Task: estimate the r²SCAN+rVV10 result for ordered NbS1.5Se0.5 [Pm, monoclinic].
Answer: volume per atom 20 Å³ per atom

Q: What does MS0 give for TaP2 [Immm, orthorhombic]?
A: The volume per atom is 16 Å³ per atom.

Task: estimate the r2SCAN meta-GGA result for FePdRhGe [F-43m].
Answer: volume per atom 14 Å³ per atom

Q: What does EAM (force field) give for Ti2Au3 [C2/m]?
A: The volume per atom is 18 Å³ per atom.

Q: What does MS-PBEl give for ordered CsNa0.5Li0.5Te0.25Se0.75 [Fmm2, orthorhombic] (pressure: 4.5 GPa)?
A: The volume per atom is 29 Å³ per atom.

Q: What does WC give for ordered Sc0.5Ga0.5N [R-3m, rhombohedral] (ε_[0001] = -2%, uniaxial)?
A: The volume per atom is 10 Å³ per atom.

Task: estimate the HSE06 hybrid DFT result for Cu3Ge [Pm-3m, cubic].
Answer: volume per atom 13 Å³ per atom

Q: What does optB88-vdW give for YN [P63/mmc, hexagonal]?
A: The volume per atom is 17 Å³ per atom.
Experiment gives YN (Fm-3m) a volume of 14.65 Å³/atom (diffraction).

Q: What does GGA-PBEsol give for BaCdPt2In [F222, orthorhombic]?
A: The volume per atom is 23 Å³ per atom.

Q: What does PET-OMAD-S+D3(BJ) (machine-learned potential) give for Zn3S2Se [P3m1, trigonal] (biaxially strained by +1.5% in the (0001) plane)?
A: The volume per atom is 20 Å³ per atom.

Q: What does HSE06 hybrid DFT give for SrMg7O8 [P3m1, trigonal]?
A: The volume per atom is 13 Å³ per atom.

Q: What does GGA-PBEsol give for BeZn2SSe2 [Imm2]?
A: The volume per atom is 19 Å³ per atom.

Task: estimate the HSE06 hybrid DFT result for SrPtGe3 [I4mm] (+2.4% uniaxial strain along [001]).
Answer: volume per atom 21 Å³ per atom

Q: What does HISS give for ScRhPdCd [F-43m]?
A: The volume per atom is 17 Å³ per atom.

Q: What does GGA-PBEsol give for LuHfZr2 [Cmmm]?
A: The volume per atom is 23 Å³ per atom.

Task: estimate the rVV10 result for Sn3S5Se [Cm].
Answer: volume per atom 24 Å³ per atom

Task: estimate the r2SCAN meta-GGA result for Na2Pt [Fm-3m, cubic].
Answer: volume per atom 25 Å³ per atom

Task: estimate the r2SCAN meta-GGA result for BeZnSnPbP4 [I-4].
Answer: volume per atom 22 Å³ per atom

Q: What does HSE12 give for TiPd3Au2 [Cmmm, orthorhombic]?
A: The volume per atom is 16 Å³ per atom.

Task: estimate the r2SCAN meta-GGA result for Ga4Al3Sb4As3 [R3m, rhombohedral].
Answer: volume per atom 26 Å³ per atom

Q: What does rVV10 give for Hf2TiSe3Te3 [P3m1, trigonal] (pressure: 1 GPa)?
A: The volume per atom is 27 Å³ per atom.

Q: What does GGA-PBEsol give for LiLaNBr [R3m]?
A: The volume per atom is 21 Å³ per atom.

Q: What does PET-OMAD-S (machine-learned potential) give for ScGaAlN3 [Imm2, orthorhombic] (pressure: 5 GPa)?
A: The volume per atom is 9 Å³ per atom.

Q: What does HISS give for Co2CdGe2 [P-3m1]?
A: The volume per atom is 14 Å³ per atom.

Task: estimate the r2SCAN meta-GGA result for SrNbO2 [R-3m].
Answer: volume per atom 13 Å³ per atom

Q: What does rev-vdW-DF2 give for Hf3Te2 [I4/mmm, tetragonal]?
A: The volume per atom is 25 Å³ per atom.

Task: estimate the PET-MAD-S 1.6 (machine-learned potential) result for Mg4SiGeO8 [F-43m].
Answer: volume per atom 10 Å³ per atom

Task: estimate the r2SCAN meta-GGA result for MgNbGa2 [P4/mmm, tetragonal].
Answer: volume per atom 16 Å³ per atom

Task: estimate the HSE06 hybrid DFT result for ordered Ba0.5Sr0.5NbO3 [Fm-3m, cubic] (pressure: 5 GPa).
Answer: volume per atom 13 Å³ per atom

Task: estimate the GGA-PBEsol result for Ti2AlC [R-3m, rhombohedral].
Answer: volume per atom 14 Å³ per atom

Q: What does r2SCAN meta-GGA give for LaCuGe3 [I4mm]?
A: The volume per atom is 20 Å³ per atom.

Task: estimate the r2SCAN meta-GGA result for Zr2NbCo6Sn3 [Immm, orthorhombic].
Answer: volume per atom 15 Å³ per atom